Calculated properties

Formula, Symmetry, System, lab value, Functional, Remark, Result
YScPt, "P31m, #157", "Zr replacing Y (Zr_{Y}), 1 out of 9", -, r2SCAN, -, unit cell dimension a 7.074 Å; c-axis length 4.652 Å; average distance from the impurity site to the 15 nearest atoms 3.330 Å; volume change per atom -1.036 %
nickel monosilicide (NiSi), "C2/m, #12", -, "NiSi (Pnma): band gap = 0 eV (a metal, no gap)", r2SCAN, -, calculated bandgap energy 0.00 eV
K2AsPH2, "P1, #1", -, -, AM05, doubtful: it includes the strain energy of another functional's geometry, ΔH_mix relative to KPH (P1) and KAsH (P1) 6.021 meV/atom
Sc3Ta2NbC6(010) surface, "C2/m, #12", thickness t = 4.8 Å, -, r2SCAN+SOC, -, work function 3.91 eV
Ba2LaRuO6, "P-1, #2", "Mg replacing La (Mg_{La}), 1 out of 4", -, PBEsol, "not the ground state; doubtful: differences from other cells or methods may come from unequal k-meshes, smearings or other settings", largest on-site spin moment 1.516 μ_B
Cu3TaS3Te, "R3m, #160", "neutral interstitial Ta (Ta_{i}), 32-atom supercell, elemental reference states", -, PBEsol, -, formation energy E_f 3.32 eV
Zr3Ti2N5, Immm, "(010) surface, 6.7 Å film", -, HSE12s, doubtful, D(E) averaged from about 0.2 eV below to about 0.2 eV above EF 0.363 states/eV per atom
TaNbW2, "P4/mmm, #123", -, -, r2SCAN-L, -, D(E) averaged from about 0.4 eV below to about 0.4 eV above EF 0.782 states/eV per atom
sodium lanthanum titanate (NaLaTi2O6), "R3, #146", "neutral vacancy on the Ti sublattice (V_{Ti}) (site 1 of 2), 40-atom supercell, elemental reference states", -, SevenNet-l3i5 (machine-learned potential), -, formation energy E_f 14.28 eV
LiNi2Si(110) surface, "Fm-3m, #225", thickness t = 5.8 Å, -, HISS, -, calculated bandgap energy 0.00 eV
HgBiAs(11-20) surface, "R3m, #160", thickness t = 6.0 Å, -, HSE12s+SOC, doubtful: this k-mesh is coarse for a metal, valence band maximum below the vacuum level 4.63 eV
Rb2LaBiSe4, "P2/m, #10", "neutral antisite Rb on the La sublattice (Rb_{La}), 32-atom supercell, elemental reference states", -, r2SCAN+D3(BJ), -, formation energy E_f 6.24 eV
InAlN2, "Pm, #6", "Si replacing N (Si_{N}) (site 3 of 8), 1 out of 16", -, LDA, "doubtful: the moment doesn't fit the electron count, so bands are partly filled on this k-mesh", net μ_spin per cell 0.793 μ_B; largest on-site spin moment 0.327 μ_B
TaRuGe, P-6m2, -, -, PBEsol, -, lowest Γ-point phonon frequency excluding acoustic modes (imaginary reported as negative) 116.4 cm⁻¹
Pb6SeTe5, Pmmm, "neutral Pb vacancy (site 2 of 4), 24-atom cell, from the pure elements", -, r2SCAN+rVV10, doubtful: it includes the strain energy of another functional's geometry, formation energy E_f 2.47 eV
Ni3AgSn2Sb, "Cm, #8", -, -, HSE06, -, calculated bandgap energy 0.00 eV
Ta19MoNb4C12, "P3m1, #156", -, -, r2SCAN, -, unit cell dimension a 6.223 Å; c-axis length 14.81 Å
In5Al2As6Sb, "Cm, #8", "neutral H interstitial (H_{i}), 28-atom supercell, elemental reference states", -, PBEsol, doubtful: it relaxed to a cell whose proportions differ from the given one's by over 8%, formation energy E_f 1.43 eV
Mo3VSe7Te, "Cm, #8", "freestanding sheet, 1L nanosheet", -, r2SCAN+D3(BJ), -, energy of cleavage 0.49 J/m^2
GdSiO, "C2/m, #12", "neutral interstitial O (O_{i}), 24-atom supercell", -, HISS, -, calculated maximum gap around the Fermi energy 1.302 eV; calculated energy gap between occupied and unoccupied states 1.302 eV; net μ_spin per cell 0.000 μ_B; largest on-site spin moment 6.928 μ_B
LaBi2Sb2(001) surface, "Cmcm, #63", thickness t = 9.5 Å, -, PBEsol, -, work function 3.93 eV
PdNiGe, "P4/nmm, #129", "neutral antisite Ge on the Ni sublattice (Ge_{Ni}), 24-atom supercell", -, PBEsol, -, D(E) averaged from about 0.4 eV below to about 0.4 eV above EF 0.443 states/eV per atom
Mg3Ru2PtSn3, P-62m, "(10-10) surface, 6.5 Å film", -, HSE06, doubtful, D(E) averaged from about 0.2 eV below to about 0.2 eV above EF 0.462 states/eV per atom
Y2CrMnO6(010) surface, "P21/c, #14", thickness t = 5.6 Å, -, r2SCAN, not the ground state, largest on-site spin moment 3.271 μ_B
IrGe(110) surface, "Pnma, #62", thickness t = 7.5 Å, -, PBEsol, -, work function 4.82 eV
ZnC4H2O4, "C2/c, #15", -, -, HSE06, -, calculated maximum gap around the Fermi energy 5.017 eV; calculated energy gap between occupied and unoccupied states 5.017 eV
Mg2CoAl3, P63/mmc, "neutral Mg-on-Co antisite, 36-atom cell, from the pure elements", -, LDA, doubtful: it includes the strain energy of another functional's geometry, formation energy E_f 1.23 eV
indium(II) telluride-II, -, "Ir replacing In (Ir_{In}), 1 out of 16", -, PET-OMat-S (machine-learned potential), -, energy of substitution 0.76 eV
CaRh2Al2(100) surface, "P4/nmm, #129", thickness t = 8.5 Å, -, LDA, -, work function 3.84 eV
MoCu5, "P4/mmm, #123", -, -, r2SCAN, -, atomic volume 12.2 Å3/atom
dilithium metasilicate (Li2SiO3), "Cmc21, #36", "neutral vacancy on the O sublattice (V_{O}) (4-fold site), 36-atom supercell, elemental reference states", -, LDA, doubtful: it includes the strain energy of another functional's geometry, formation energy E_f 6.22 eV
CaAl3Ge, "P1, #1", "neutral vacancy on the Al sublattice (V_{Al}) (site 1 of 3), 25-atom supercell", -, r2SCAN, -, D(E) averaged from about 0.4 eV below to about 0.4 eV above EF 0.370 states/eV per atom